First-principles data

When zircon gadolinium vanadate is calculated with DFT (PBEsol), the volume is 14 Å³/atom. In experiments on it, the volume is 13.63 Å³/atom (diffraction).